Simulation summary

[PBEsol] Ni in Im-3m: mean atomic volume = 10 A^3/atom [experimental value: Ni (Fm-3m): volume 10.94 Å³/atom (293 K, diffraction)]
[PBE+D3] ordered MgS0.5Te0.5 in #160: mean atomic volume = 27 A^3/atom
[PET-OMat-S (machine-learned potential)] HfMn6Sn6 in #191, (0001) biaxial strain, ε∥ = +1.5%, ε⊥ = 0: strain-induced change in total energy = 5.599 meV atom⁻¹, mean in-plane stress σ∥ (positive = tensile) = 3.269 GPa
[MACE-MPA-0 (machine-learned potential)] Co5AgCu2 in #6: bulk modulus B = 159 GPa
[PBE+D3(BJ)] W2MoS3Se3 in #8, -1.5% isotropic strain within the (001) plane: strain-induced change in total energy = 7.185 meV atom⁻¹, mean in-plane stress σ∥ (positive = tensile) = -4.039 GPa
[HSEsol] Pb3HfTi2O9 in #99: calculated VBM–CBM gap = 2.7 eV
[AM05] Hg2MgTe3 in #156: wavenumber of the lowest-lying optical phonon at the Brillouin zone centre (negative if imaginary) = 20.84 cm⁻¹
[PBEsol] CsGaOSe in #25: mean atomic volume = 25 A^3/atom